First-principles data

At the MACE-MPA-0 (machine-learned potential) level, rhombohedral NiPtCu$_{2}$ [R3m] shows a modulus of rigidity (Hill average) of 69.66 GPa, a modulus of elasticity (Hill average) of 184.7 GPa, an elastic tensor component C$_{11}$ of 308.2 GPa, an elastic tensor component C$_{12}$ of 136.8 GPa, an elastic tensor component C$_{13}$ of 107.6 GPa and an elastic tensor component C$_{33}$ of 278.0 GPa.
According to MACE-MPA-0 (machine-learned potential), cubic TaZr$_{3}$C$_{4}$ [Pm$\bar{3}$m] has a modulus of rigidity (Hill average) of 206.8 GPa, a modulus of elasticity (Hill average) of 506.8 GPa, an elastic tensor component C$_{11}$ of 599.6 GPa, an elastic tensor component C$_{12}$ of 160.9 GPa and an elastic tensor component C$_{44}$ of 198.9 GPa.
At the PET-MAD-S 1.6 (machine-learned potential) level, monoclinic NbTaZrN$_{3}$ [C2/m] shows a modulus of rigidity (Hill average) of 90.46 GPa, a modulus of elasticity (Hill average) of 240.9 GPa and a highest Γ-point phonon frequency of the simulation cell of 563.2 cm-1.
At the SevenNet-l3i5 (machine-learned potential) level, rhombohedral HgNi$_{4}$Mn$_{2}$Si [R$\bar{3}$m] shows a modulus of rigidity (Hill average) of 24.33 GPa, a modulus of elasticity (Hill average) of 65.41 GPa, an elastic tensor component C$_{11}$ of 177.4 GPa, an elastic tensor component C$_{12}$ of 86.14 GPa, an elastic tensor component C$_{13}$ of 43.95 GPa and an elastic tensor component C$_{33}$ of 57.14 GPa.
At the PET-OMAD-S (machine-learned potential) level, monoclinic AlSc$_{2}$N$_{3}$ [C2/m] shows a modulus of rigidity (Hill average) of 159.4 GPa and a modulus of elasticity (Hill average) of 382.0 GPa.
According to PET-OMat-S (machine-learned potential), In5GaSb6 [Pm] has a modulus of rigidity (Hill average) of 17.77 GPa and a modulus of elasticity (Hill average) of 46.40 GPa.
According to DFT (LDA), antifluorite Cu$_{2}$Se has a modulus of rigidity (Hill average) of 2.29 GPa, a modulus of elasticity (Hill average) of 6.83 GPa, an elastic tensor component C$_{11}$ of 110.8 GPa, an elastic tensor component C$_{12}$ of 109.3 GPa, an elastic tensor component C$_{44}$ of 4.56 GPa and a ν (Hill average) of 0.490.
At the DFT-PBEsol level, tetragonal Bi$_{2}$O$_{2}$Te [I4/mmm] (on the lattice of Bi2O2Se) shows a modulus of rigidity (Hill average) of 52.81 GPa, a modulus of elasticity (Hill average) of 138.0 GPa, an elastic tensor component C$_{11}$ of 190.6 GPa, an elastic tensor component C$_{12}$ of 118.2 GPa, an elastic tensor component C$_{13}$ of 83.06 GPa and an elastic tensor component C$_{33}$ of 144.0 GPa.
At the PET-OMAD-S (machine-learned potential) level, orthorhombic WTiO$_{5}$ [Pmn2$_{1}$] shows a modulus of rigidity (Hill average) of 51.03 GPa, a modulus of elasticity (Hill average) of 137.3 GPa, a highest Γ-point phonon frequency of the simulation cell of 976.5 cm-1, a ν (Hill average) of 0.346, a longitudinal sound speed in the polycrystalline material of 6.187 km s⁻¹ and a polycrystalline transverse sound velocity of 3.004 km s⁻¹.
At the GFN1-xTB (tight binding) level, zinc-blende GaN shows a modulus of rigidity (Hill average) of 54.43 GPa, a modulus of elasticity (Hill average) of 137.6 GPa, a total energy per atom referenced to the wurtzite (B4) structure of -10.80 meV atom⁻¹, a ν (Hill average) of 0.264, a hardness (Vickers, empirical estimate) of 8.219 GPa and a longitudinal sound speed in the polycrystalline material of 5.616 km s⁻¹. In experiments on GaN (F-43m), the Knoop hardness is 1830 kgf/mm² (zincblende). In experiments on GaN (F-43m), the Young's modulus is 293 GPa (film, Berkovich nanoindentation). In experiments on GaN (P63mc), the shear modulus is 118 GPa, the Poisson's ratio is 0.18 (single crystal, 298 K) and the longitudinal speed of sound is 7.799 km/s (single crystal, average of measured single-crystal elastic constants).
According to SevenNet-l3i5 (machine-learned potential), orthorhombic V$_{3}$TaO$_{8}$ [Cmmm] has a modulus of rigidity (Hill average) of 72.85 GPa and a modulus of elasticity (Hill average) of 195.6 GPa.
At the MACE-MPA-0 (machine-learned potential) level, monoclinic ordered Hf$_{0.5}$Ti$_{0.5}$Si$_{0.5}$Ge$_{0.5}$ [Pm] shows a modulus of rigidity (Hill average) of 83.13 GPa and a modulus of elasticity (Hill average) of 207.6 GPa.
At the PET-OMat-S (machine-learned potential) level, PdIrAl4 [P4/mmm] shows a modulus of rigidity (Hill average) of 56.43 GPa, a modulus of elasticity (Hill average) of 146.3 GPa, an elastic tensor component C$_{11}$ of 229.3 GPa, an elastic tensor component C$_{12}$ of 31.28 GPa, an elastic tensor component C$_{13}$ of 74.02 GPa and an elastic tensor component C$_{33}$ of 274.2 GPa.
According to MACE-MPA-0+D3(BJ) (machine-learned potential), monoclinic ordered In$_{1.5}$Al$_{0.5}$O$_{3}$ [Cm] has a modulus of rigidity (Hill average) of 46.65 GPa, a modulus of elasticity (Hill average) of 123.3 GPa, a ν (Hill average) of 0.322, a longitudinal sound speed in the polycrystalline material of 5.461 km s⁻¹, a polycrystalline transverse sound velocity of 2.799 km s⁻¹ and a Debye temperature Θ$_{D}$ from the average sound velocity of 396.6 K.
At the optB88-vdW level, HfSe2 [P63/mmc] shows a modulus of rigidity (Hill average) of 16.95 GPa, a modulus of elasticity (Hill average) of 44.09 GPa, an energy relative to the 1T phase of 190.3 meV atom⁻¹ and a ν (Hill average) of 0.301.
According to RPBE, trigonal SnMgN$_{2}$ [P3m1] (remark: doubtful) has a modulus of rigidity (Hill average) of 50.99 GPa, a modulus of elasticity (Hill average) of 130.7 GPa, an elastic tensor component C$_{11}$ of 182.9 GPa, an elastic tensor component C$_{12}$ of 77.19 GPa, an elastic tensor component C$_{13}$ of 52.00 GPa and an elastic tensor component C$_{33}$ of 173.9 GPa.
According to PET-OMAD-S (machine-learned potential), orthorhombic MoW$_{2}$O$_{9}$ [Cmmm] has a modulus of rigidity (Hill average) of 108.1 GPa and a modulus of elasticity (Hill average) of 268.3 GPa.
According to DFT-PBEsol, trigonal Ga$_{2}$InP$_{3}$ [P3m1] has a modulus of rigidity (Hill average) of 43.61 GPa, a modulus of elasticity (Hill average) of 110.0 GPa, an elastic tensor component C$_{11}$ of 140.3 GPa, an elastic tensor component C$_{12}$ of 46.15 GPa and an elastic tensor component C$_{13}$ of 39.77 GPa.
At the PET-OMAD-S (machine-learned potential) level, Mg3Hg4S2Se5 [R3m] shows a modulus of rigidity (Hill average) of 13.20 GPa, a modulus of elasticity (Hill average) of 36.40 GPa, an elastic tensor component C$_{11}$ of 72.31 GPa, an elastic tensor component C$_{12}$ of 41.03 GPa, an elastic tensor component C$_{13}$ of 36.51 GPa and an elastic tensor component C$_{33}$ of 78.81 GPa.
At the DFT-PBE level, ScAlN2 [P4/mmm] shows a modulus of rigidity (Hill average) of 167.3 GPa, a modulus of elasticity (Hill average) of 397.4 GPa, an elastic tensor component C$_{11}$ of 462.9 GPa, an elastic tensor component C$_{12}$ of 44.92 GPa and an elastic tensor component C$_{13}$ of 131.1 GPa.
According to DFT-r2SCAN, cubic SnS [Fm$\bar{3}$m] (on the lattice of SnSe) has a modulus of rigidity (Hill average) of 26.82 GPa, a modulus of elasticity (Hill average) of 64.87 GPa, an elastic tensor component C$_{11}$ of 87.96 GPa, an elastic tensor component C$_{12}$ of 11.84 GPa, an elastic tensor component C$_{44}$ of 21.15 GPa and a ν (Hill average) of 0.209. In experiments on unstrained SnS (Pnma), the shear modulus is 23.11 GPa (polycrystal, 97% dense, ultrasonic speeds), the Young's modulus is 39.6 GPa (ultrasonic pulse echo) and the Poisson's ratio is 0.37 (ultrasonic pulse echo).
According to PET-OMat-S (machine-learned potential), hexagonal Mo$_{2}$TaN$_{3}$ [P$\bar{6}$m2] has a modulus of rigidity (Hill average) of 204.9 GPa, a modulus of elasticity (Hill average) of 511.0 GPa, an elastic tensor component C$_{11}$ of 520.2 GPa, an elastic tensor component C$_{12}$ of 209.6 GPa, an elastic tensor component C$_{13}$ of 218.4 GPa and an elastic tensor component C$_{33}$ of 734.8 GPa.
At the SevenNet-0 (machine-learned potential) level, hcp Pd [P63/mmc] shows a modulus of rigidity (Hill average) of 43.69 GPa, a modulus of elasticity (Hill average) of 120.3 GPa, a total energy with respect to the face-centered cubic phase of -1.20 meV atom⁻¹, a ν (Hill average) of 0.377, a longitudinal sound speed in the polycrystalline material of 4.398 km s⁻¹ and a polycrystalline transverse sound velocity of 1.956 km s⁻¹. Experiment gives Pd (Fm-3m) a shear modulus of 44 GPa (ultrasonic pulse-echo overlap) and a longitudinal speed of sound of 4.57 km/s (ultrasonic). Experiment gives Pd (fcc, Fm-3m) a Young's modulus of 115 GPa (293 K, static), a Poisson's ratio of 0.39 (298 K, annealed) and a transverse speed of sound of 1.9 km/s.
At the SevenNet-0 (machine-learned potential) level, NbMo3 [P-1] shows a modulus of rigidity (Hill average) of 39.47 GPa, a modulus of elasticity (Hill average) of 112.2 GPa, a highest Γ-point phonon frequency of the simulation cell of 207.1 cm-1, a relative energy vs. P2/m ordering of -2.218 meV atom⁻¹, a ν (Hill average) of 0.421 and a longitudinal sound speed in the polycrystalline material of 5.490 km s⁻¹.
At the GFN1-xTB (tight binding) level, trigonal Ge$_{2}$Si$_{9}$C [P3m1] shows a modulus of rigidity (Hill average) of 32.25 GPa, a modulus of elasticity (Hill average) of 87.16 GPa, an elastic tensor component C$_{11}$ of 140.6 GPa, an elastic tensor component C$_{12}$ of 88.07 GPa, an elastic tensor component C$_{13}$ of 57.97 GPa and an elastic tensor component C$_{33}$ of 190.0 GPa.
According to MACE-MPA-0 (machine-learned potential), monoclinic SnHgAl$_{2}$ [Cm] (remark: doubtful) has a modulus of rigidity (Hill average) of 10.28 GPa, a modulus of elasticity (Hill average) of 29.02 GPa, a ν (Hill average) of 0.411, a longitudinal sound speed in the polycrystalline material of 3.116 km s⁻¹, a polycrystalline transverse sound velocity of 1.208 km s⁻¹ and a Debye temperature Θ$_{D}$ from the average sound velocity of 145.5 K.
According to PET-OMat-S (machine-learned potential), TiBiFe2O6 [R3] has a modulus of rigidity (Hill average) of 37.62 GPa, a modulus of elasticity (Hill average) of 103.5 GPa, an elastic tensor component C$_{11}$ of 241.5 GPa, an elastic tensor component C$_{12}$ of 130.0 GPa, an elastic tensor component C$_{13}$ of 95.00 GPa and an elastic tensor component C$_{33}$ of 166.2 GPa.
At the PET-OMat-S (machine-learned potential) level, hexagonal WNbTaC$_{3}$ [P$\bar{6}$2m] shows a modulus of rigidity (Hill average) of 136.2 GPa, a modulus of elasticity (Hill average) of 352.1 GPa, a highest Γ-point phonon frequency of the simulation cell of 768.9 cm-1 and a relative energy vs. P$\bar{6}$ ordering of -1.774 meV atom⁻¹.
At the rigid-ion Morse (force field) level, ilmenite-type ZnSiO$_{3}$ shows a modulus of rigidity (Hill average) of 80.98 GPa, a modulus of elasticity (Hill average) of 213.9 GPa, an elastic tensor component C$_{11}$ of 378.8 GPa, an elastic tensor component C$_{12}$ of 166.0 GPa, an elastic tensor component C$_{13}$ of 83.58 GPa and an elastic tensor component C$_{33}$ of 376.8 GPa.
According to MACE-MPA-0 (machine-learned potential), tetragonal AlIn$_{2}$N$_{3}$ [I$\bar{4}$m2] has a modulus of rigidity (Hill average) of 60.95 GPa, a modulus of elasticity (Hill average) of 159.2 GPa, an elastic tensor component C$_{11}$ of 233.1 GPa, an elastic tensor component C$_{12}$ of 53.79 GPa, an elastic tensor component C$_{13}$ of 115.9 GPa and an elastic tensor component C$_{33}$ of 196.8 GPa.
According to SevenNet-0 (machine-learned potential), tetragonal NbTiSr$_{2}$O$_{6}$ [P4/mmm] has a modulus of rigidity (Hill average) of 79.08 GPa, a modulus of elasticity (Hill average) of 204.6 GPa, an elastic tensor component C$_{11}$ of 302.4 GPa, an elastic tensor component C$_{12}$ of 97.52 GPa, an elastic tensor component C$_{13}$ of 99.55 GPa and an elastic tensor component C$_{33}$ of 287.8 GPa.
At the PET-OMat-S (machine-learned potential) level, Hf4C3N [Pm-3m] shows a modulus of rigidity (Hill average) of 183.8 GPa, a modulus of elasticity (Hill average) of 441.5 GPa, an elastic tensor component C$_{11}$ of 523.3 GPa, an elastic tensor component C$_{12}$ of 107.5 GPa and an elastic tensor component C$_{44}$ of 169.3 GPa.